When KVO3 (Pbcm) is measured, the volume is 15.87 Å³/atom (diffraction).
Q: What does PBE+U give for KVO$_3$ (space group Pbcm, #57)?
A: The mean atomic volume is 17.0 A^3/atom.